Simulation summary

## ordered Al0.25Ga0.75Te0.375Se0.375S0.25 in Pm, no. 6
PBE+D4 results
computed energy band gap: 0.88 eV

## TlAlPAs in Pm, (010) surface, 18.7 Å film
LDA results
computed energy band gap: 0.50 eV

## Zn2PI in R3m, no. 160, (11-20) surface, t_film = 6.0 Å
HSE06@PBE results
computed energy band gap: 2.83 eV

## ordered Cs0.5Na0.5F in R-3m, no. 166, (11-20) surface, t_film = 3.8 Å
HSEsol results
computed energy band gap: 6.31 eV

## ordered K0.75Li0.25NbO3 in R3m, no. 160
LDA results
computed energy band gap: 2.21 eV

## B1 ZnO
HSE06 results
computed energy band gap: 2.74 eV
expt.: ZnO (P63mc): band gap 3.2 eV (300 K)

## zincblende InSb in F-43m, no. 216, (110) surface, t_film = 4.6 Å
PBEsol results
computed energy band gap: 1.03 eV
expt.: bulk InSb (sphalerite, F-43m): band gap 0.18 eV (at Γ)

## AlSc2N3, (10-10) film, thickness ≈ 8 Å, indexed as {211} in the underlying cubic cell, Ga substituted for the outermost Sc
HSE06 results
computed energy band gap: 0.91 eV

## SnHfS4 in Imma, no. 74
PBEsol results
computed energy band gap: 0.18 eV

## CdHgZnS3 in P3m1
HSE06@PBE results
computed energy band gap: 1.37 eV

## Pb5S4Se in R-3m, (11-20) surface, 4.2 Å film
PBEsol results
computed energy band gap: 1.70 eV

## Ga2AlLi3S6 in C2, no. 5
r2SCAN+D3(BJ)-ATM results
computed energy band gap: 2.31 eV

## brookite TiO2 in Pbca, (010) surface, 9.3 Å film
r2SCAN results
computed energy band gap: 3.01 eV
expt.: bulk TiO2 (brookite, Pbca): band gap 3.0 eV

## ordered Mg0.5Cd0.5S0.5Se0.5 in P3m1, no. 156, (11-20) surface, t_film = 4.2 Å
PBEsol results
computed energy band gap: 2.77 eV

## WSeTe in P-3m1, sheet, 3 layers
rVV10 results
computed energy band gap: 0.70 eV

## 2H-WS2 in P63/mmc, sheet, 4 layers
r2SCAN+rVV10 results
computed energy band gap: 1.26 eV
expt.: WS2 (trilayer, P63/mmc): optical gap 1.53 eV (few layers, 3 layers, photoluminescence)

## Al2Ga2Sr in Imm2, no. 44
PBEsol results
computed energy band gap: 0.00 eV

## ordered AlSe0.5S0.5 in P63mc, no. 186, sheet, number of layers: 1
HSE06@PBE results
computed energy band gap: 2.83 eV

## ZrO2 in Pnma, no. 62
PBE0@PBE results
computed energy band gap: 6.92 eV
expt.: ZrO2 (phase not stated): band gap 5.8 eV (gate oxide)

## NbOBrI in C2, no. 5, sheet, number of layers: 1
PBE+D3(BJ) results
computed energy band gap: 0.80 eV

## hexagonal diamond Si, (11-20) surface, d_slab = 11.4 Å, hydrogen termination
HSE06 results
computed energy band gap: 1.76 eV
expt.: bulk Si (4H, P63/mmc): optical gap 1.2 eV (single crystal)

## ordered Mg0.5Zn0.5O in R-3m, no. 166, (11-20) surface, t_film = 4.5 Å
r2SCAN+D3(BJ)-ATM results
computed energy band gap: 0.48 eV
expt.: Mg0.5Zn0.5O (alloy, P63mc): band gap 4.5 eV (film)

## VZrSe4 in Pc, no. 7, (010) surface, t_film = 12.6 Å
PBEsol results
computed energy band gap: 0.00 eV

## Al6P2NAs3 in P31m
PBE0 results
computed energy band gap: 2.27 eV